Calculated properties

Calculations on LuAcO3 in Cm, #8 with PBEsol (remark: doubtful: the cell's symmetry or starting geometry may have kept it from a lower structure) yield an average high-frequency dielectric constant of 4.655.

Calculations on Zn2SnBe2Te5 in Imm2, #44 with r2SCAN (remark: doubtful) yield an average high-frequency dielectric constant of 9.315 and an orientationally averaged refractive index in the long-wavelength limit of 3.052.

Calculations on NbRb2O3F in I4mm, #107 with r2SCAN yield an average high-frequency dielectric constant of 3.532, an orientationally averaged refractive index in the long-wavelength limit of 1.879 and an optical birefringence (extraordinary minus ordinary) of -0.303.

With SG4, we obtain for SrCsI3 in Cmcm, #63 an average high-frequency dielectric constant of 3.353 and an orientationally averaged refractive index in the long-wavelength limit of 1.831.

With PBEsol, we obtain for In2Sc2YN5 in Cm, #8 (+3% biaxial strain in the (001) plane) (remark: doubtful) an average high-frequency dielectric constant of 9.742 and an orientationally averaged refractive index in the long-wavelength limit of 3.121.

With LDA, we obtain for GaInNa2Se4 in I-42m, #121 (remark: doubtful) an average high-frequency dielectric constant of 5.750 and an orientationally averaged refractive index in the long-wavelength limit of 2.398.

Calculations on TaKO3 in Pm-3m, #221 (+1.2% shear strain between [001] and [110]) with r2SCAN yield an average high-frequency dielectric constant of 4.910 and an orientationally averaged refractive index in the long-wavelength limit of 2.216. Experiment gives unstrained TaKO3 (Pm-3m) an electronic permittivity of 4.3 (single crystal, infrared reflectivity). Experiment gives unstrained TaKO3 (cubic perovskite, Pm-3m) a refractive index of 2.24 (single crystal, paraelectric phase).

With r2SCAN, we obtain for Cu2MgSiS2TeSe in P1, #1 an average high-frequency dielectric constant of 7.137 and an orientationally averaged refractive index in the long-wavelength limit of 2.671.